First-principles data

At the PBEsol level, AlCuO2 [P63/mmc] (on the lattice of ScCuO2) (remark: without LO-TO splitting) shows a highest zone-center phonon frequency of 669 cm-1. In the lab, unstrained AlCuO2 (delafossite, R-3m) shows a highest zone-centre phonon of 767 cm⁻¹ (powder, Raman spectroscopy). At the PET-OMAD-S (machine-learned potential) level, Sb2Pb2O7 [Fd-3m] (+1% uniaxial strain along [110]) shows an energy relative to the unstrained cell of 0.749 meV/atom and a uniaxial stress, positive in tension of 1.682 GPa. At the PBEsol level, the barium cobalt iron arsenide BaCoFeAs₂ [I-4m2, no. 119] (+2% biaxial strain in (001), no Poisson relaxation) shows a density of states within about 0.2 eV of the Fermi level of 0.591 states/eV per atom, an energy relative to the unstrained cell of 9.480 meV/atom and a mean in-plane stress, positive in tension of 4.057 GPa. According to HSE06, the mercury zinc sulfide HgZnS₂ [P3m1, no. 156] (lattice parameters set to HgZnSe₂ values) has a calculated smallest direct gap of 1.003 eV. At the MACE-MPA-0 (machine-learned potential) level, intermetallic MoNi [P4/mmm, no. 123] (biaxial ε∥ = +0.8%, (001) plane) shows a lowest optical phonon at the zone centre (negative if imaginary) of 97.29 cm⁻¹. According to SevenNet-0 (machine-learned potential), Cu₂Br₃I [P-6m2, no. 187] has a shear modulus (Hill average) of 8.30 GPa, a Young's modulus (Hill average) of 23.04 GPa, an elastic constant C11 of 34.40 GPa, an elastic constant C12 of 28.68 GPa, an elastic constant C13 of 25.02 GPa and an elastic constant C33 of 108.0 GPa. According to PBE, intermetallic MoRu [R-3m, no. 166] (lattice parameters set to TaRu values) has a density of states within about 0.2 eV of the Fermi level of 1.239 states/eV per atom and a mean Fermi velocity of 4.981 10⁵ m/s. According to PBEsol, a sheet of HfZrS4 (+1.6% uniaxial strain along a shortest lattice vector) has a transverse strain in the plane of -0.306 %. At the LDA level, TaMoS₃Te [P3m1, no. 156] shows a density of states within about 0.2 eV of the Fermi level of 0.424 states/eV per atom. At the PBE level, intermetallic Ag₅CuSn₂ [Pm, no. 6] (+3% biaxial strain in (001), no Poisson relaxation) shows a calculated band gap of 0.0 eV. According to rigid-ion Morse (force field), SnSiO4 [C2] (-3% biaxial strain in the (001) plane) (remark: doubtful: it relaxed to a cell whose proportions differ from the given one's by over 8%) has a mean in-plane stress, positive in tension of -1.418 GPa. According to PBEsol, the magnesium manganese oxide Mg₃MnO₄ [C2/m, no. 12] (remark: doubtful) has a hole mass (harmonic mean over directions) of 2.189 m_e. At the AM05 level, PbGe2C [P-6m2] shows a volume of 21 Å³/atom. At the rev-vdW-DF2 level, NbW₂Mo₃S₆Se₆ [P-62m, no. 189] (remark: doubtful) shows a density of states within about 0.4 eV of the Fermi level of 0.199 states/eV per atom. At the PBE0 level, AgMoP2Se6 [C2] shows a calculated band gap of 2.2 eV. According to r2SCAN, the yttrium indium aluminum nitride YInAl₂N₄ [Pmm2, no. 25] has a hole mass (harmonic mean over directions) of 0.423 m_e.